Computed values

Within PET-OMat-S (machine-learned potential), Fe1 N1 Ni1 [No. 123] (+1.5% biaxial strain in the (001) plane) is found to have a strain energy per atom of 5.758 meV per atom and an average in-plane stress (σxx + σyy)/2 (tensile > 0) of 6.433 GPa.

Hg1 Pb4 Pd1 [No. 97] (-1% uniaxial strain along [001]) was studied in optB88-vdW, where its density of electronic states g(E) within roughly 0.2 eV on either side of the Fermi level equals 0.410 states/eV per atom, its strain energy per atom equals 0.372 meV per atom and its longitudinal stress in uniaxial tension (+) or compression (−) equals -0.470 GPa.

Within DFT (r2SCAN), C5 Mo2 Ta1 W2 [No. 156] (P3m1 order with 7% unlike pairs) is found to have a volume per atom of 10.6 Å^3/atom.

Si2N2O [Cmc21] (-2.4% biaxial strain in the (001) plane) was studied in hybrid DFT (HSE06), where its computed Eg^dir equals 6.933 eV.

Within DFT-PBEsol, Al4 As2 P1 Sb1 [No. 6] (-2% biaxial strain in the (001) plane) is found to have a maximum distance from Sb to its first-shell neighbors of 2.607 Å and an out-of-plane strain ε⊥ for the (001) orientation of 1.141 %.

Cu2CoPtAl4 [Cmmm] (+1% biaxial strain in the (100) plane) was studied in MACE-MPA-0 (machine-learned potential) (remark: doubtful: it relaxed to a cell whose proportions differ from the given one's by over 8%), where its strain energy per atom equals 0.599 meV per atom and its average in-plane stress (σxx + σyy)/2 (tensile > 0) equals 0.726 GPa.

When unstrained CdTe (F-43m) is measured, the volume is 34.01 Å³/atom (diffraction). wurtzite cadmium(II) telluride [No. 186] (+1% biaxial strain in the (0001) plane) was studied in DFT-PBEsol, where its volume per atom equals 34.7 Å^3/atom.

Within DFT-PBE, strontium titanium trioxide (SrTiO3) [No. 74] (-2.4% biaxial strain in the (001) plane) is found to have a strain energy per atom of 15.84 meV per atom and an average in-plane stress (σxx + σyy)/2 (tensile > 0) of -8.682 GPa.

Within DFT-PBEsol, Hf1 O8 Si2 Zr1 [No. 47] is found to have a computed Eg^dir of 1.870 eV.

In the lab, Ge2Sb2Te5 (hexagonal, P-3m1) shows an optical gap of 0.5 eV. Within DFT (LDA), GST225 (Ge2Sb2Te5) [No. 8] (remark: doubtful: the gap is so narrow that the bands may be crossed or inverted) is found to have a computed Eg^dir of 0.082 eV.

LaSb5O12 [R-3m] (+1.5% biaxial strain in the (0001) plane) was studied in DFT-PBE, where its computed band gap Eg equals 3.15 eV.

Within DFT-PBE, a free-standing 2D crystal of S1 Se1 Sn2 (+1.6% uniaxial strain in its plane, at right angles to a shortest lattice vector) is found to have a strain energy per atom of 0.187 meV per atom and an in-plane uniaxial stress (+ tensile, − compressive) of 0.299 N/m.

La3Cr2Ga7 [Cmmm] was studied in DFT-PBE, where its unit-cell parameter a equals 4.352 Å, its cell parameter along the b axis equals 27.77 Å and its c lattice constant equals 4.388 Å.

Within MACE-MPA-0 (machine-learned potential), InAlPAs [Pmm2] (-0.75% biaxial strain in the (001) plane) is found to have a strain energy per atom of 0.709 meV per atom and an average in-plane stress (σxx + σyy)/2 (tensile > 0) of -0.617 GPa.

Ga4AlP4As [Imm2] (+1.6% biaxial strain in the (001) plane) was studied in DFT-PBEsol, where its computed Eg^dir equals 1.141 eV.

Hf1 N4 Nb1 Ta2 [No. 187] (+3.6% biaxial strain in the (0001) plane) was studied in DFT (r2SCAN), where its density of electronic states g(E) within roughly 0.2 eV on either side of the Fermi level equals 0.301 states/eV per atom.

D0a TaNi3 (+1.5% uniaxial strain along [001], other dimensions held) was studied in DFT-PBE, where its density of electronic states g(E) within roughly 0.2 eV on either side of the Fermi level equals 0.633 states/eV per atom, its strain energy per atom equals 2.754 meV per atom and its longitudinal stress in uniaxial tension (+) or compression (−) equals 4.953 GPa.

Within r2SCAN+rVV10, O6 Sn1 Sr2 Ti1 [No. 87] (remark: doubtful: it includes the strain energy of another functional's geometry) is found to have a heat of formation of -3.08 eV/atom.

Within DFT-PBE, Ga2 In1 O6 Sc1 [No. 156] (at 6 GPa) is found to have a volume per atom of 11.6 Å^3/atom.

B1 Pt3 Y1 [No. 221] was studied in SCAN, where its volume per atom equals 15.6 Å^3/atom.

In2GaAs3 [P3m1] was studied in DFT-PBEsol, where its heat of formation equals -0.21 eV/atom.

Ag1 Ni1 [No. 166] (+1% biaxial strain in the (11-20) plane) was studied in DFT-PBEsol, where its density of states at the Fermi energy equals 1.042 states/eV per atom and its mean magnitude of the group velocity on the Fermi surface equals 3.292 10⁵ m/s.

As1 B2 N1 [No. 187] was studied in GFN1-xTB (tight binding) (remark: doubtful: it relaxed to a cell whose proportions differ from the given one's by over 8%; without LO-TO splitting), where its highest phonon wavenumber at q = 0 (without LO–TO splitting) equals 1300 cm^-1.

Within DFT-PBE, Sn5STe4 [I4/mmm] (on the lattice of Ge5STe4) is found to have an avg. NN distance rNN of 2.893 Å and an avg. NN distance at the Sn site (6 neighbors) of 2.966 Å.